crystal, space group, case, method, remark, result, experiment
TaZr2SnSe3S5, P3m1, -, PBE+D3(BJ), -, crystallographic density Dx 5.583 g cm⁻³; average nearest-neighbor distance 2.588 Å; lattice parameter along the a axis 3.536 Å; unit cell dimension c 24.15 Å; average distance from the Zr site to its 6 nearest neighbors 2.597 Å, -
trigonal ZnBeO2, P3m1, "uniaxially strained by -1.5% along [1-100], zero transverse strain", GW (G0W0@PBE), -, computed lowest direct band-gap energy E_dir 4.031 eV, -
rhombohedral MnMgC2O6, R-3, -, PBE+U, -, enthalpy of formation -2.24 eV per atom, -
orthorhombic ordered Hf0.25Ti0.75O2, Immm, -, DFT (PBEsol), doubtful, electron effective mass 0.99 m0, -
tetragonal Ni6K2O7, P42/mnm, -, r2SCAN meta-GGA, -, magnetization M 0.00 Bohr magnetons per atom, -
α-SnWO4, -, (010)-plane biaxial strain: -1.2%, r2SCAN meta-GGA, -, computed lowest direct band-gap energy E_dir 1.161 eV, "unstrained SnWO4 (β, P213): band gap 2.7 eV (approximate)"
ScAlGaN3, P3m1, -, PW91, -, computed lowest direct band-gap energy E_dir 2.060 eV, -
trigonal Zn2Cd4S5Te, P3m1, -, PBEsol+D3, -, enthalpy of formation -0.64 eV per atom, -
tetragonal VTiO4, I-4m2, initialized in the F222 phase, r2SCAN meta-GGA, doubtful: it includes the strain energy of another functional's geometry, enthalpy of formation -2.92 eV per atom, -
TiSiC2, P3m1, -, DFT (PBEsol), -, average volume per atom 11.6 Å³ per atom, -
tetragonal Co7Ta, P4/mmm, -, PET-OMat-S (machine-learned potential), -, min. optical phonon freq. at Γ (imag. as negative) 122.8 1/cm, -
ZnO, -, -, DFT (PBE), -, electron effective mass 0.13 m0, "electron mass 0.28 m_e (hexagonal (C6v), single crystal)"
orthorhombic TlAgTe, Pnma, -, r2SCAN meta-GGA, -, reciprocal of the direction-averaged inverse hole effective mass 0.572 m0; GH 11.58 GPa; modulus of elasticity (Hill average) 31.61 GPa; Poisson's ratio from the Hill-averaged bulk and shear moduli 0.365; polycrystalline longitudinal elastic wave velocity vl 2.524 km/s, -
rhombohedral ordered FeGe0.25Si0.75, R3, (0001)-plane biaxial strain: +1%, PET-OMat-S (machine-learned potential), -, average volume per atom 11.5 Å³ per atom, -
rhombohedral PdFe, R-3m, -, SevenNet-l3i5 (machine-learned potential), -, average volume per atom 14.1 Å³ per atom, -
AuBr, P42/ncm, -2.4% biaxial strain in the (001) plane, PBE+D3(BJ), -, average volume per atom 26.8 Å³ per atom, unstrained AuBr (P42/ncm): volume 28.02 Å³/atom (diffraction)
R8 Si, R-3, at a pressure of 5 GPa, EDIP (force field), without LO-TO splitting, top zone-centre optical mode 665 1/cm, Si (Fd-3m) at ambient pressure: highest zone-centre phonon 520 cm⁻¹ (Raman scattering)
chalcopyrite-type LiPN2, -, (001)-plane biaxial strain: -1.5%, DFT (PBE), -, ε⊥ (normal to the (001) plane) 1.651 %, -
rhombohedral ordered Si0.5Ge0.25Sn0.25, R3m, +4.5% [11-20]/[0001] shear strain, GFN1-xTB (tight binding), -, elastic strain energy 4.033 meV/atom; shear component of the stress tensor 1.133 GPa, -
trigonal Ga2InP3, P3m1, with the lattice vectors of InGa2As3, DFT (PBEsol), -, average nearest-neighbor distance 2.472 Å; average distance from the P site to its 4 nearest neighbors 2.518 Å, -
Al4N3Sb, P3m1, -, DFT-LDA, -, computed band gap 0.00 eV, -
Zn8S5Se3, P3m1, +3% biaxial strain in the (0001) plane, HSE06@PBE, -, computed lowest direct band-gap energy E_dir 2.470 eV, -
CoPd5I2, -, sheet, r2SCAN meta-GGA, -, work function Φ 4.68 eV, -
wurtzite ZnS, P63mc, +0.5% uniaxial strain along [0001], Stillinger-Weber (force field), -, average volume per atom 19.8 Å³ per atom, unstrained ZnS (P63mc): volume 19.81 Å³/atom (diffraction)
trigonal TaSi3C4, P3m1, -, PET-MAD-S 1.6 (machine-learned potential), -, enthalpy of formation -0.22 eV per atom, -
Sc3GaN4, P3m1, on the lattice of In3GaN4, DFT-LDA, -, computed band gap 2.27 eV, -
monoclinic VTaS5, Pm, at a pressure of 0.5 GPa, SevenNet-l3i5 (machine-learned potential), -, average volume per atom 20.9 Å³ per atom, -
monoclinic Al2GaInSe6, Cm, -, MACE-MPA-0 (machine-learned potential), -, bulk modulus B 21 GPa, -
hexagonal GeC, P-6m2, -, PET-OMat-S (machine-learned potential), -, average volume per atom 11.4 Å³ per atom, -
InFeO3, Pm-3m, -, PET-OMat-S (machine-learned potential), without LO-TO splitting, top zone-centre optical mode 629 1/cm, -
tetragonal In2V3Lu12, I4/mmm, -, DFT (PBE), -, magnetization M 0.12 Bohr magnetons per atom, -
tetragonal Pt2Si, -, -, DFT (PBE), -, min. optical phonon freq. at Γ (imag. as negative) 132.8 1/cm, -